Calculated properties

Compound & Symmetry & Functional & V/N [Å³/atom] & expt. \\
\hline
Ti$_2$NiB$_2$ & Immm, No. 71 & r²SCAN & 10 & - \\
mohite (dicopper tin trisulfide) & - & r²SCAN+rVV10 & 20 & volume = 20.06 Å³/atom (293 K, diffraction) \\
NiCoFeO$_4$ & Imma, No. 74 & r²SCAN+U & 10 & - \\
CuV$_4$S$_8$ & F$\bar{4}$3m, No. 216 & r²SCAN & 17 & - \\